Simulation summary

Zn2CdMgSi2O8 in C2 by PBE0@PBE -> calculated energy band gap 5.16 eV
PbZrN2 in P3m1, at 4.5 GPa by HSEsol -> calculated energy band gap 1.10 eV
AlLuO3 in I4/mcm by HSE06@PBE -> calculated energy band gap 5.88 eV
Hf3ZrSi4 in Pm, ε_biax = +1.2% in the (001) plane by DFT (PBE) -> calculated energy band gap 0.00 eV
GeSi9C2 in Pm by DFT-LDA -> calculated energy band gap 0.00 eV
CdI2, two-dimensional crystal, biaxial strain ε_∥ = -2% by DFT-LDA -> calculated energy band gap 2.28 eV
AlGaCu2O4 in P-3m1 by revPBE+D3(BJ) -> calculated energy band gap 1.27 eV; vs lab value: CuAl0.5Ga0.5O2 (alloy, R-3m): band gap 2.84 eV (optical absorption)
SnCdO3 in R32 by HSE06@PBE -> calculated energy band gap 2.04 eV; vs lab value: SnCdO3 (Pnma): band gap 3.0 eV (powder)
Zr5C2N3 in R-3m, under biaxial strain of +2.4% in the (0001) plane, other dimensions fixed by DFT-LDA -> calculated energy band gap 0.00 eV
Ga4Bi3P in P-43m by DFT (r2SCAN) -> calculated energy band gap 0.00 eV
FeBi2ScO6 in R3 by LAK -> calculated energy band gap 2.15 eV
Ga4P3As in Cm, -3% [010] uniaxial strain by SCAN -> calculated energy band gap 1.33 eV; vs lab value: GaP0.75As0.25 (alloy, F-43m): band gap 2.12 eV (300 K, indirect, single-crystal epitaxial film, optical measurement)
zinc-blende GaP in F-43m by hybrid DFT (HSE06) -> calculated energy band gap 2.35 eV; vs lab value: band gap 2.24 eV (300 K)
BiSb3SeTe5 in R3m, -1.5% [1-100] uniaxial strain by PBE+D3(BJ) (remark: doubtful: the gap is so narrow that the bands may be crossed or inverted) -> calculated energy band gap 0.12 eV
WSe3 in P4/nmm by GFN1-xTB (tight binding) (remark: doubtful: it relaxed to a cell whose proportions differ from the given one's by over 8%) -> calculated energy band gap 0.00 eV
Zn6S3SeTe2 in P3m1, ε_biax = +0.8% in the (0001) plane by DFT-LDA -> calculated energy band gap 0.26 eV